vdW-DF2 run on L12 CrPt3 [Pm-3m] finished: average volume per atom = 16.7 Å³/atom; vs lab value: volume = 14.52 Å³/atom (diffraction)
r2SCAN run on Hf2InC MAX phase finished: average volume per atom = 17.6 Å³/atom
B3LYP run on BaEu2ZnO5 [Pnma] finished: average volume per atom = 14.9 Å³/atom; vs lab value: volume = 14.48 Å³/atom (diffraction)
r2SCAN+D4 run on rock-salt PrAs finished: average volume per atom = 28.0 Å³/atom; vs lab value: volume = 26.96 Å³/atom (diffraction)
optB88-vdW run on orthorhombic CoP finished: average volume per atom = 11.6 Å³/atom; vs lab value: volume = 11.66 Å³/atom (diffraction)
rev-vdW-DF2 run on L21 Cu2NiSn finished: average volume per atom = 13.8 Å³/atom; vs lab value: volume = 13.26 Å³/atom (diffraction)
PBEsol run on CsGdCdSe3 [Cmcm] finished: average volume per atom = 31.0 Å³/atom; vs lab value: volume = 31.48 Å³/atom (153 K, diffraction)
RPBE run on monoclinic ZnWO4 (remark: it relaxed far from the starting structure) finished: average volume per atom = 14.9 Å³/atom; vs lab value: volume = 11.03 Å³/atom (diffraction)
r2SCAN+D3 run on Bi3O4Cl [C2/c] finished: average volume per atom = 18.6 Å³/atom; vs lab value: volume = 18.66 Å³/atom (293 K, diffraction)
optB88-vdW run on B20 CoSi [P213] finished: average volume per atom = 10.9 Å³/atom
revPBE run on LaRu4Sb12 [Im-3] finished: average volume per atom = 24.7 Å³/atom
optB86b-vdW run on geversite (PtSb2) finished: average volume per atom = 23.1 Å³/atom; vs lab value: volume = 22.28 Å³/atom (diffraction)